Bulk modulus: calculated and measured

CsCl (Pm-3m)
- calculated, PBE+D3(BJ): 16.86 GPa
- calculated, PET-MAD-S 1.6 (machine-learned potential): 26.13 GPa
- calculated, LDA: 24.89 GPa
- expt.: 18.2 GPa (isothermal, zero pressure)
- expt.: 17.4 GPa (shock wave)

orthorhombic SrZrO3 (Pnma)
- calculated, MACE-MPA-0 (machine-learned potential): 148.2 GPa
- calculated, PBEsol: 158 GPa
- calculated, r2SCAN: 160 GPa
- expt.: 157 GPa (powder, quoted from McKnight et al. and Knight and Bull)

AgNO3 phase II
- calculated, r2SCAN+rVV10: 44 GPa
- calculated, r2SCAN: 34.9 GPa
- expt.: 28.8 GPa

α-TeO2 (P41212)
- calculated, r2SCAN: 40 GPa
- calculated, HSE06: 31 GPa
- calculated, PBEsol: 44.26 GPa
- expt.: 45.3 GPa (single crystal, 303 K, resonant ultrasound spectroscopy)